First-principles data

tetragonal La2AcS4 (No. 122) | r2SCAN | net magnetic moment 0.00 μB per atom
KU2O6 (P212121) | r²SCAN+U | density 6.66 g/cm³ | energy above competing phases 37 meV/atom
orthorhombic MnFeGeO4 (No. 36), transition: Curie | r²SCAN+U fit to orders | Curie-Weiss temperature by the fit to orders -54 K
monoclinic LiCaCoF6 (No. 15) | r²SCAN+U (remark: the magnetic order is undecided) | largest atomic moment 3.16 μB | magnetisation 0.00 T | lead of parallel spins over the best other order 0.0 meV per magnetic atom
hexagonal EuPdTe (No. 194) | PBE | volume 25.7 Å³ per atom
orthorhombic AlHTe (No. 36) | r2SCAN | density 3.63 g/cm³ | cohesive energy 3.04 eV/atom
monoclinic copper oxyselenite (No. 12) | r2SCAN | largest atomic moment 0.65 μB | magnetisation 0.00 T | lead of parallel spins over the best other order -23 meV per magnetic atom [lab value: Cu2O(SeO3) (cubic chiral, P213): ordered moment 0.92 μB (for Cu, 20 K, neutron powder diffraction); Cu2O(SeO3) (P213): saturation moment per atom 0.1429 μB (single crystal, 2 K, SQUID magnetometry)]
monoclinic Cr2(BO3)F3 (No. 13) | r²SCAN+U | formation energy -2.75 eV per atom
rhombohedral ZnNiFe4O8 (No. 160) | r2SCAN | net magnetic moment 0.86 μB per atom [lab value: Zn0.5Ni0.5Fe2O4 (alloy, spinel, Fd-3m): saturation moment per atom 0.714 μB (low temperature)]
tetragonal LiGaSiS4 (No. 82) | HSEsol | theoretical band gap 4.42 eV [lab value: LiGaSiS4 (monoclinic): band gap 4.11 eV (single crystal)]
orthorhombic Rb2Ba2Bi4O11 (No. 25) | r2SCAN | density 7.56 g/cm³ | energy above competing phases 6 meV/atom | cohesive energy 4.11 eV/atom
trigonal CaMg2As2 (No. 164) | r²SCAN+rVV10 | density 3.45 g/cm³ | energy above competing phases -112 meV/atom [lab value: density 3.4 g/cm³ (Al2CaSi2 type, X-ray density)]
monoclinic Ba2LaNbO6 (No. 12) | HSE06 | net magnetic moment 0.00 μB per atom
HfMnAl (Amm2) | r2SCAN | largest atomic moment 3.19 μB | magnetisation 0.24 T | size of the spin polarisation at Fermi level 2 % | lead of parallel spins over the best other order -17 meV per magnetic atom
tetragonal RbNaS (No. 129) | PBE | density 2.72 g/cm³ | energy above competing phases -23 meV/atom | cohesive energy 2.71 eV/atom
monoclinic Lu2MnCrO7 (No. 5) | r²SCAN+U | volume 10.9 Å³ per atom